formula & space group & case & functional & remark & result & measured \\
\hline
RbLiTeBr$_{6}$ & P312 & - & PBEsol+D3 & doubtful: it relaxed to a cell whose proportions differ from the given one's by over 8% & calculated E$_{g}$^dir 2.068 eV & - \\
NaZnSeH & R$\bar{3}$m & -1.5% biaxial strain in the (11-20) plane & rev-vdW-DF2 & - & atomic volume 18 Å^3/atom & - \\
NiGe & P2$_{1}$3 & on the lattice of NiSi & DFT (LDA) & - & density of electronic states g(E) within roughly 0.2 eV on either side of the Fermi level 0.329 states/eV per atom & - \\
Y$_{2}$Zn$_{6}$In & P$\bar{3}$m1 & - & PET-MAD-S 1.6 (machine-learned potential) & - & atomic volume 19 Å^3/atom & - \\
ordered Ba$_{2}$Sb$_{0.5}$As$_{0.5}$ & Cmcm & - & DFT-PBEsol & - & polycrystalline longitudinal sound velocity 2.945 km/s; S-wave velocity of the polycrystalline material 1.678 km/s; Debye temperature from elastic constants 164.5 K & - \\
ZrSn$_{2}$S$_{4}$Se$_{2}$ & P3m1 & +3% uniaxial strain along [11-20] & optB88-vdW & - & atomic volume 25 Å^3/atom & - \\
HfZrRu$_{2}$As$_{2}$ & P$\bar{4}$m2 & - & DFT (LDA) & - & density of electronic states g(E) within roughly 0.2 eV on either side of the Fermi level 1.188 states/eV per atom & - \\
MoOCl4 & I4 & - & r²SCAN+D3(BJ) & - & lattice constant a 8.331 Å; lattice constant c 4.035 Å; D$_{calc}$ 3.009 g/cm³; average distance from each atom to its closest neighbor 2.090 Å; average Cl nearest-neighbor distance 2.292 Å & - \\
Sr$_{2}$Ru$_{2}$NiIrAs$_{4}$ & C222 & - & DFT-HSE06 & - & minimum optical phonon frequency ω$_{min}$ at the Γ point (imaginary modes negative) 50.96 1/cm & - \\
Na2ThBr5Cl & Cm & - & PET-OMat-S+D3(BJ) (machine-learned potential) & - & bulk elastic modulus 12 GPa & - \\
HgZnTe2 & I-42d & - & DFT-PBEsol & without LO-TO splitting & highest phonon wavenumber at q = 0 (without LO–TO splitting) 182 1/cm & - \\
ordered Hf$_{0.5}$Zr$_{0.5}$O$_{2}$ & P$\bar{4}$m2 & at 2.5 GPa & DFT-PBEsol & without LO-TO splitting & highest phonon wavenumber at q = 0 (without LO–TO splitting) 664 1/cm & - \\
MgCd$_{3}$Hg$_{2}$Te$_{6}$ & P3m1 & - & r²SCAN+D4 & - & electron band mass 0.06 m_e & - \\
Ni$_{2}$PdSi$_{2}$ & P4/mbm & - & DFT-PBEsol & - & calculated bandgap 0.0 eV & - \\
Li$_{4}$SnSiS$_{6}$ & Cm & - & evGW0@r²SCAN & - & calculated bandgap 4.6 eV & - \\
ordered AlP$_{0.25}$As$_{0.75}$ & Pmm2 & - & DFT-r2SCAN & without LO-TO splitting & highest phonon wavenumber at q = 0 (without LO–TO splitting) 419 1/cm & - \\
Cd3ZnSe3Te & P3m1 & - & DFT-PBEsol & - & elastic stiffness coefficient c$_{13}$ 35.11 GPa; elastic stiffness coefficient c$_{33}$ 87.98 GPa; elastic stiffness coefficient c$_{44}$ 13.92 GPa; ν$_{H}$ 0.352; polycrystalline longitudinal sound velocity 3.606 km/s; S-wave velocity of the polycrystalline material 1.721 km/s & - \\
PbHfO$_{3}$ & R3m & at 15 GPa & DFT-HSE06 & - & lattice constant a 5.694 Å; lattice constant c 6.986 Å; D$_{calc}$ 11.01 g/cm³; average distance from each atom to its closest neighbor 2.073 Å; volume strain ε$_{V}$ -8.043 % & - \\
CuI & P$\bar{3}$m1 & - & rVV10 & - & atomic volume 27 Å^3/atom & CuI (F-43m): volume 29.08 Å³/atom (diffraction) \\
Hf$_{3}$MoGa$_{2}$ & P2/m & - & BEEF-vdW & - & atomic volume 18 Å^3/atom & - \\
Sc$_{2}$PtCuAl$_{4}$ & Amm2 & - & DFT-r2SCAN & - & enthalpy of formation -0.8 eV/atom & - \\
GaGeO$_{3}$ & P$\bar{3}$1m & -3.6% uniaxial strain along [11-20], other dimensions held & DFT-PBEsol & - & static relative permittivity 10 & - \\
Na2ThSb2 & P-3m1 & - & PET-OMat-S (machine-learned potential) & - & elastic stiffness coefficient c$_{44}$ 19.41 GPa; ν$_{H}$ 0.262; polycrystalline longitudinal sound velocity 3.305 km/s; S-wave velocity of the polycrystalline material 1.876 km/s; Debye temperature from elastic constants 195.4 K & - \\
Ba$_{2}$ZrSnO$_{6}$ & Fm$\bar{3}$m & - & DFT-PBEsol & - & minimum optical phonon frequency ω$_{min}$ at the Γ point (imaginary modes negative) 58.29 1/cm & - \\
HfSi$_{2}$C$_{3}$ & Imm2 & - & DFT-HSE06 & - & calculated bandgap 1.2 eV & - \\
CsRhTe$_{2}$ & R$\bar{3}$m & - & DFT-r2SCAN & - & electron band mass 0.24 m_e & - \\
Ag2ZnSe4 & I41/a & on the lattice of Ag2CdSe4 & DFT-PBEsol & - & minimum optical phonon frequency ω$_{min}$ at the Γ point (imaginary modes negative) -43.50 1/cm & - \\
Be$_{2}$Cd$_{3}$Te$_{5}$ & I$\bar{4}$m2 & - & TASK & - & electron band mass 0.19 m_e & - \\
Al$_{2}$PtPd & P4/mmm & - & SCAN & - & density of electronic states g(E) within roughly 0.2 eV on either side of the Fermi level 0.312 states/eV per atom; avg. Fermi velocity v$_{F}$ 9.758 10⁵ m/s & - \\
K$_{2}$TaRuO$_{6}$ & Fm$\bar{3}$m & - & DFT-PBEsol & doubtful & Hill-averaged shear modulus G$_{H}$ 121.3 GPa; Hill Young's modulus E$_{H}$ 301.5 GPa; elastic stiffness coefficient c$_{11}$ 428.9 GPa; elastic stiffness coefficient c$_{12}$ 78.08 GPa; elastic stiffness coefficient c$_{44}$ 94.48 GPa; ν$_{H}$ 0.242 & - \\
CaSnSSe & Pmm2 & - & MS2 & doubtful: it includes the strain energy of another functional's geometry & enthalpy of formation -1.3 eV/atom & - \\
Sc$_{2}$B & P$\bar{3}$m1 & - & optPBE-vdW & - & density of electronic states g(E) within roughly 0.2 eV on either side of the Fermi level 1.093 states/eV per atom; avg. Fermi velocity v$_{F}$ 1.999 10⁵ m/s & - \\